DFT-PBE run on LaScO3 [P3m1] finished: computed smallest direct gap = 3.824 eV; vs expt.: LaScO3 (Pnma): band gap = 6.0 eV (onset of optical conductivity)
DFT-PBEsol run on La2TaAsO8 [Cm], -3% biaxial strain in the (001) plane finished: energy relative to the unstrained cell = 7.495 meV/atom, mean in-plane stress, positive in tension = -3.102 GPa
DFT (LDA) run on Al2NP [P3m1], +0.5% (0001) biaxial strain finished: volume = 14.7 Å³/atom
rSCAN run on intermetallic GdPt4In [F-43m], +1.5% (001) biaxial strain finished: density of states within about 0.2 eV of the Fermi level = 0.516 states/eV per atom, spin polarisation near the Fermi level = 6.12 %, largest spin moment on one atom = 6.786 μB